Simulation summary

B4TaTi [No. 191], SL with (m, n) = (2, 2) by PET-OMat-S (machine-learned potential) => volume 8.9 Å³/atom
CuLaSn [No. 194] by DFT (PBEsol) (remark: doubtful: the average over energy may be far from the value at the Fermi level itself, and can even change the other way) => density of states within about 0.4 eV of the Fermi level 0.503 states/eV per atom
Co2FeSi [No. 225] by DFT (LDA) (remark: doubtful: it includes the strain energy of another functional's geometry) => energy of formation -0.35 eV/atom; vs expt.: formation enthalpy = -154 kJ/mol (powder, 298 K, high-temperature direct synthesis calorimetry)
PbI2, sheet, two layers, turned 180°, I over a deeper I by PBE+D3(BJ) => lattice constant a 4.547 Å, mean distance to the nearest neighbour 3.241 Å, height between the outermost atoms 10.85 Å, spacing of the two layers' centres 7.042 Å